{"formula": "1T-FeCl2", "sg": "P-3m1", "xc": "r2SCAN+rVV10", "volumetric mass density [g/cc]": 3.33, "decomposition energy (negative if stable) [meV/atom]": -97, "cohesive energy (E_coh) [eV atom⁻¹]": 3.67, "experiment": "FeCl2 (R-3m): cohesive energy = 234 kcal/mol (298 K); FeCl2 (hexagonal, R-3m): density = 3.16 g/cm³ (298 K)"}
{"formula": "calcite-type BO3V", "xc": "Boltzmann equation in r2SCAN+U", "remark": "without scattering by spins", "κ_L,max/κ_L,min at room temperature from the r²SCAN+U phonon BTE": 1.04, "smallest principal value of the lattice thermal conductivity tensor at room temperature from the Boltzmann transport equation with r²SCAN+U [W/m·K]": 31.22, "κ_l,avg (300 K, phonon BTE, r2SCAN+U) [W/m·K]": 32.14, "average lattice thermal conductivity at room temperature for a grain size of 50 nm (r2SCAN+U) [W/m·K]": 16.5}
{"formula": "AsBePSn(11-1) slab", "sg": "Cc", "xc": "r2SCAN", "remark": "may be polar", "γ_surf [J/m2]": 0.98}
{"formula": "CaGd4O7", "sg": "C2/m", "xc": "HSE06", "computed band gap [eV]": 4.95}
{"formula": "Ag2CdSiTe4", "sg": "I-42m", "case": "temperature: 300, bands: hse06, carriers: holes, doping: 19", "xc": "AMSET without the carriers' screening of phonons (r2SCAN's bands fitted to HSE06's, with spin-orbit coupling)", "AMSET-calculated hole mobility μ_h at room temperature [cm² V⁻¹ s⁻¹]": 117, "hole mobility μ_h at room temperature along the second-highest-mobility axis (AMSET) [cm² V⁻¹ s⁻¹]": 128, "fraction of hole scattering due to polar phonons in the pure crystal at room temperature [%]": 96, "intrinsic hole–polar-phonon scattering rate at room temperature [per ps]": 31.7, "hole mobility at p = 10¹⁹ cm⁻³ and 300 K (AMSET) [cm² V⁻¹ s⁻¹]": 64, "AMSET-predicted p-type electrical conductivity at a carrier density of 10¹⁹ cm⁻³ and T = 300 K [S/cm]": 103}
{"formula": "Bi2S3", "sg": "Pnma", "xc": "AMSET (on HSE06's bands)", "electron mobility (μ_e) in the PD [cm² V⁻¹ s⁻¹]": 33.2, "photodiode hole mobility μ_h [cm² V⁻¹ s⁻¹]": 7.4}
{"formula": "Ca4LaTe5", "sg": "I4/mmm", "xc": "r2SCAN", "volumetric mass density [g/cc]": 4.74, "decomposition energy (negative if stable) [meV/atom]": 18, "cohesive energy (E_coh) [eV atom⁻¹]": 4.25, "electronic DOS g(E_F) [per eV per atom]": 0.20}
{"formula": "Sn2Te3(112) slab", "sg": "P4/nmm", "xc": "r2SCAN+rVV10", "vacuum work function [eV]": 4.60}
{"formula": "S4Sc4Se", "sg": "C2/m", "xc": "r2SCAN", "volumetric mass density [g/cc]": 3.52, "decomposition energy (negative if stable) [meV/atom]": 43, "cohesive energy (E_coh) [eV atom⁻¹]": 5.51, "electronic DOS g(E_F) [per eV per atom]": 0.44}
{"formula": "Hg4Te3Se", "sg": "Pmn21", "xc": "r2SCAN+rVV10", "net magnetization [μB/atom]": 0.00}
{"formula": "RuTcZr2", "sg": "Fm-3m", "xc": "r2SCAN", "net magnetization [μB/atom]": 0.00}
{"formula": "MgSb2Se4", "sg": "R-3m", "xc": "a photodiode's simulation (drift-diffusion, with HSE06's gap and carriers and r2SCAN+rVV10's spectrum)", "photodiode 3 dB bandwidth [GHz]": 7.08, "bandwidth-efficiency product (BEP) [GHz]": 7.08, "J_sat [A/cm²]": 1991.3, "QE at 850 nm [%]": 100}
{"formula": "CsO3(001) slab", "sg": "P2_1/c", "xc": "r2SCAN", "remark": "may be polar", "γ_surf [J/m2]": 0.06}
{"formula": "GeNb4Ni(310) slab", "sg": "I422", "case": "spin-restricted", "xc": "r2SCAN", "γ_surf [J/m2]": 2.57}
{"formula": "CaGaPd", "sg": "Pnma", "xc": "r2SCAN", "formation enthalpy [eV atom⁻¹]": -0.78}
{"formula": "As3Cd4Cs", "sg": "P4/mmm", "xc": "r2SCAN", "mean sound velocity (Debye average) [km s⁻¹]": 1.80, "longitudinal sound velocity along the fastest direction [km s⁻¹]": 3.53, "minimum sound velocity over all directions [km s⁻¹]": 1.40, "polycrystalline specific acoustic impedance ρv_L [MRayl]": 17.6, "Cahill minimum thermal conductivity κ_min at room temperature [W/m·K]": 0.37}
{"formula": "Nb3Te2", "sg": "I4/mmm", "xc": "r2SCAN+rVV10", "formation enthalpy [eV atom⁻¹]": -0.41}
{"formula": "Ba3InN", "sg": "C2/m", "xc": "r2SCAN", "G [GPa]": 7, "modulus of elasticity [GPa]": 19}
{"formula": "BiO4Sc", "sg": "I4_1md", "xc": "r2SCANh", "net magnetization [μB/atom]": 0.00}
{"formula": "C6Ta5Zr(131) slab", "sg": "C2/m", "xc": "r2SCAN", "vacuum work function [eV]": 3.39}
{"formula": "Ba2InNbO6", "sg": "Fm-3m", "xc": "DD-r2SCANH with spin-orbit coupling", "lowest direct band-to-band transition energy minus band gap in DD-r2SCANH [eV]": 0.06}
{"formula": "BaGe2", "sg": "Pnma", "xc": "r2SCAN", "cell volume per atom [A^3/atom]": 30.6, "experiment": "BaGe2 (I41/amd): volume = 27.76 Å³/atom (diffraction)"}
{"formula": "Cl6Li2Th", "sg": "P-31m", "xc": "HSE06", "computed E_g (direct) [eV]": 6.29}
{"formula": "Al2O6Sr3", "sg": "I4/mmm", "xc": "r2SCAN", "volumetric mass density [g/cc]": 4.83, "decomposition energy (negative if stable) [meV/atom]": 43, "cohesive energy (E_coh) [eV atom⁻¹]": 5.86}